Computed values

Task: estimate the DFT (LDA) result for the (100) orthorhombic IrSbS surface (space group #31) (t_film = 9.6 Å).
Answer: mean nearest-neighbour distance 2.359 Å, slab thickness between the outermost nuclei 7.830 Å and minimum nearest-neighbour distance 2.200 Å

Task: estimate the PET-OMAD-S+D3(BJ) (machine-learned potential) result for orthorhombic CdZn₃Se₂Te₂ (space group #35).
Answer: volume 25.6 Å³/atom

Task: estimate the DFT-r2SCAN result for the (100) tetragonal YCu₂Ge₂ surface (space group #139) (t_film = 8.0 Å) (remark: doubtful: it includes the strain energy of another functional's geometry).
Answer: surface energy γ 1.55 J m⁻²

Q: What does optB88-vdW give for rock-salt SnSb (space group Fm-3m)?
A: The electronic density of states near the Fermi level (within about 0.4 eV) is 0.479 states/eV per atom.

Q: What does DFT-PBEsol give for the (11-20) trigonal AgCrTe₂ surface (space group #164) (t_film = 8.3 Å)?
A: The vacuum work function is 4.81 eV.

Q: What does DFT (LDA) give for v_Y× in hexagonal Y₂O₃ (space group #191) (30-atom supercell)?
A: The total magnetic moment per cell is 2.942 μ_B and the maximum spin magnetic moment on a single atom is 0.217 μ_B.

Task: estimate the PET-MAD-S 1.6 (machine-learned potential) result for the (100) tetragonal Ta₂Ga₃ surface (space group #83) (t_film = 22.4 Å).
Answer: surface energy γ 1.69 J m⁻²

Task: estimate the rigid-ion Morse (force field) result for tetragonal Ba₆SnSiO₁₀ (space group #121).
Answer: compression modulus 57 GPa

Task: estimate the PET-OMat-S+D3(BJ) (machine-learned potential) result for monoclinic HfPt₂SSe₅ (space group #8).
Answer: VRH shear modulus G 23.48 GPa and Young's modulus (Voigt–Reuss–Hill average) 59.62 GPa

Task: estimate the MS2 result for a neutral H interstitial in 4H-Ge (space group P63/mmc) (32-atom cell, from the pure elements) (remark: doubtful: it includes the strain energy of another functional's geometry).
Answer: ΔEf 1.09 eV

Q: What does PW91 give for Fe substituting for Co in HfMnCoNi (space group F-43m) (25% Fe)?
A: The electronic density of states near the Fermi level (within about 0.4 eV) is 0.834 states/eV per atom, the degree of spin polarisation around EF is -14.82 %, the total magnetic moment per cell is 17.07 μ_B and the maximum spin magnetic moment on a single atom is 3.139 μ_B.

Q: What does DFT-PBEsol give for Te_S in a sheet of Hf₃Se₅S (1 of 4 replaced)?
A: The CBM depth below vacuum is 5.08 eV.

Task: estimate the DFT (LDA) result for v_Se× in orthorhombic PdSe₂ (space group #61) (24-atom supercell).
Answer: electronic density of states near the Fermi level (within about 0.4 eV) 0.586 states/eV per atom

Task: estimate the DFT (LDA) result for the (100) orthorhombic MgAlB₄ surface (space group #71) (t_film = 4.6 Å).
Answer: electronic density of states near the Fermi level (within about 0.2 eV) 0.357 states/eV per atom

Q: What does DFT-PBE give for the (001) rock-salt LiH surface (t_film = 22.1 Å)?
A: The CBM depth below vacuum is 1.70 eV.

Q: What does DFT-PBEsol give for P_N (next to 2 Hf and 4 Ti) in tetragonal HfTiN₂ (space group #123) (x_P = 6.25%)?
A: The lattice constant a is 3.120 Å, the lattice parameter c is 4.446 Å, the ⟨d⟩ from the doped site to its 6 NNs is 2.374 Å and the per-atom volume change ΔV/V0 is 3.389 %.

Q: What does PBE0@PBE give for a 2D slab of monoclinic Zr₂SSe₃ (space group #8) (3-layer-thick film)?
A: The valence band maximum below the vacuum level is 6.53 eV.

Q: What does DFT-PBEsol give for the (110) beta-Sn surface (space group #141) (t_film = 6.2 Å)?
A: The vacuum work function is 4.17 eV.
In the lab, Sn (β (white tin), I41/amd) shows a work function of 4.3 eV (photoelectric).

Task: estimate the DFT-PBE result for the (0001) surface of Os (space group P63/mmc) (13.0 Å film).
Answer: vacuum work function 5.33 eV
Measurements on the (0001) surface of Os (P63/mmc) find a work function of 5.59 eV (single crystal, (0001) face).

Task: estimate the DFT-PBE result for the (11-20) rhombohedral TaNbCN surface (space group #160) (t_film = 7.8 Å).
Answer: vacuum work function 3.95 eV

Task: estimate the LAK result for v_Al× (site 3 of 6) in orthorhombic TaNbMo₂Al₁₂ (space group #47) (vs. pure elements, 32 atoms/cell) (remark: doubtful: it includes the strain energy of another functional's geometry).
Answer: ΔEf 1.05 eV

Task: estimate the DFT-r2SCAN result for the (110) B32 LiAl surface (t_film = 8.9 Å) (remark: doubtful: it includes the strain energy of another functional's geometry).
Answer: surface energy γ 0.83 J m⁻²

Q: What does DFT-PBEsol give for Na2Sb2Te3Se (space group Pm)?
A: The VRH shear modulus G is 18.44 GPa, the Young's modulus (Voigt–Reuss–Hill average) is 46.61 GPa, the frequency of the highest optical mode at Γ in the computed cell is 175.6 1/cm, the ΔE_mix vs. R-3m NaSbTe₂ and R-3m NaSbSe₂ is 7.828 meV per atom, the Poisson's ratio (Voigt–Reuss–Hill average) is 0.264 and the vL (polycrystal) is 3.293 km/s.

Task: estimate the DFT-PBEsol result for the (001) orthorhombic Hf₂TiC₃ surface (space group #71) (t_film = 4.8 Å).
Answer: surface energy γ 3.94 J m⁻²

Task: estimate the vdW-DF2 result for CdZnSe2 (space group P3m1).
Answer: calculated bandgap 0.23 eV
As measured, CdZnSe2 (alloy, F-43m) has a band gap of 2.1 eV (experimental value quoted from Adachi's 2009 compilation).

Task: estimate the DFT-PBEsol result for Te substituting for Se in zinc-blende BeSe (space group F-43m) (1 in 27).
Answer: lattice constant a 5.160 Å, ⟨d⟩ from the doped site to its 4 NNs 2.361 Å and per-atom volume change ΔV/V0 1.068 %

Q: What does DFT-PBE give for the (10-10) surface of Zn2SSe (space group P63mc) (10.3 Å film)?
A: The surface energy γ is 0.42 J m⁻².

Q: What does DFT-PBEsol give for rhombohedral Sb (remark: doubtful)?
A: The electronic density of states near the Fermi level (within about 0.2 eV) is 0.066 states/eV per atom.

Task: estimate the rVV10 result for Ge2SbGaTe5 (space group P3m1).
Answer: electronic density of states near the Fermi level (within about 0.4 eV) 0.400 states/eV per atom

Task: estimate the PW91 result for the (010) monoclinic RbAgHfTe₃ surface (space group #11) (t_film = 12.5 Å).
Answer: valence band maximum below the vacuum level 4.71 eV

Q: What does r2SCAN+D3(BJ)-ATM give for Hᵢ× in chalcopyrite LiInTe₂ (vs. pure elements, 32 atoms/cell) (remark: doubtful: it includes the strain energy of another functional's geometry)?
A: The ΔEf is 2.05 eV.

Task: estimate the DFT (LDA) result for a 2D slab of 4H-SnS₂ (1 monolayer).
Answer: conduction-band effective mass 0.36 m_0